DFT results

Task: estimate the r²SCAN+rVV10 result for C$_{20}$H$_{13}$N$_{3}$OS [P$\bar{1}$, no. 2].
Answer: formation energy 0.1 eV atom⁻¹

Q: What does r²SCAN give for Au1 La1 Sn1 [F$\bar{4}$3m, no. 216]?
A: The formation energy is -1.0 eV atom⁻¹.

Q: What does r²SCAN give for K3Tl3SnO8 [R-3m]?
A: The formation energy is -1.3 eV atom⁻¹.

Task: estimate the r²SCAN result for La2CeAu2Zn2Si4 [Immm].
Answer: formation energy -0.8 eV atom⁻¹

Q: What does r²SCAN+rVV10 give for FrEuSb [P4/nmm]?
A: The formation energy is -0.9 eV atom⁻¹.

Q: What does r²SCAN+rVV10 give for Cd1 Se1 [P4$_{2}$/mnm, no. 136]?
A: The formation energy is -0.7 eV atom⁻¹.
Measurements on Cd1 Se1 (P63mc) find a formation enthalpy of -32.6 kcal/mol (300 K).

Task: estimate the r²SCAN result for Al1 La1 Ni1 Pd1 [P$\bar{3}$m1, no. 164].
Answer: formation energy -0.7 eV atom⁻¹

Q: What does r²SCAN give for Co1 Mn7 [Im$\bar{3}$m, no. 229]?
A: The formation energy is 0.0 eV atom⁻¹.

Q: What does r²SCAN+rVV10 give for K2CuMgBr5 [Cmc21]?
A: The formation energy is -1.5 eV atom⁻¹.

Task: estimate the r²SCAN result for Ag6 Al1 Zn1 [P4/mmm, no. 123].
Answer: formation energy 0.0 eV atom⁻¹

Task: estimate the r²SCAN+rVV10 result for C$_{12}$H$_{6}$F$_{2}$N$_{2}$O$_{4}$Zn [Fdd2, no. 43].
Answer: formation energy -0.5 eV atom⁻¹

Task: estimate the r²SCAN+U+rVV10 result for Br4 Co1 Cs1 Tl1 [P2$_{1}$/m, no. 11].
Answer: formation energy -1.2 eV atom⁻¹

Q: What does r²SCAN give for FrCuGaF6 [Imma]?
A: The formation energy is -2.6 eV atom⁻¹.

Q: What does r²SCAN give for Sb1 Sn3 Ta12 [Pmmm, no. 47]?
A: The formation energy is -0.1 eV atom⁻¹.

Q: What does r²SCAN+rVV10 give for Cu2NpI6 [C2/m]?
A: The formation energy is -0.7 eV atom⁻¹.

Task: estimate the r²SCAN+U result for Cu9V4O18Cl2 [P-1].
Answer: formation energy -1.5 eV atom⁻¹

Task: estimate the r²SCAN result for Ac3 Al4 La1 O12 [R$\bar{3}$m, no. 166].
Answer: formation energy -3.6 eV atom⁻¹

Q: What does r²SCAN+rVV10 give for Bi2 Pd4 Sb2 Sr3 [P$\bar{3}$m1, no. 164]?
A: The formation energy is -0.8 eV atom⁻¹.

Q: What does r²SCAN give for HgV2O6 [Pbca]?
A: The formation energy is -2.1 eV atom⁻¹.

Task: estimate the r²SCAN+U result for Ca2 Mn1 O5 Zn1 [Cmc2$_{1}$, no. 36].
Answer: formation energy -2.5 eV atom⁻¹

Q: What does r²SCAN give for Ac1 H8 K1 Zn2 [P$\bar{3}$, no. 147]?
A: The formation energy is -0.3 eV atom⁻¹.

Task: estimate the r²SCAN+rVV10 result for C14H11BrN2O4 [P-1].
Answer: formation energy -0.1 eV atom⁻¹

Q: What does r²SCAN give for Ti5Co6Pd [Cmmm]?
A: The formation energy is -0.3 eV atom⁻¹.

Q: What does r²SCAN+rVV10 give for Ba1 Cd1 Cl4 [P4/nbm, no. 125]?
A: The formation energy is -2.2 eV atom⁻¹.

Q: What does r²SCAN give for Ru2 Sc1 Ti1 [P4/mmm, no. 123]?
A: The formation energy is -0.7 eV atom⁻¹.

Task: estimate the r²SCAN result for Ru6 Sb1 Sc5 [Immm, no. 71].
Answer: formation energy -0.6 eV atom⁻¹

Q: What does r²SCAN give for F6 Ir1 Na1 [R$\bar{3}$, no. 148]?
A: The formation energy is -2.1 eV atom⁻¹.

Task: estimate the r²SCAN result for Hf2Rh [I4/mmm].
Answer: formation energy -0.6 eV atom⁻¹
Experimentally, Hf2Rh (Fd-3m) has a formation enthalpy of -201 kJ/mol (give or take 0.016).

Q: What does r²SCAN give for Ag9 Ca3 La2 [C222, no. 21]?
A: The formation energy is -0.2 eV atom⁻¹.

Q: What does r²SCAN+rVV10 give for C$_{16}$H$_{16}$F$_{3}$NO$_{4}$ [P$\bar{1}$, no. 2]?
A: The formation energy is -0.4 eV atom⁻¹.

Q: What does r²SCAN give for SrNiIn2 [Cmcm]?
A: The formation energy is -0.4 eV atom⁻¹.

Q: What does r²SCAN give for La5Ge3 [P63/mcm]?
A: The formation energy is -0.8 eV atom⁻¹.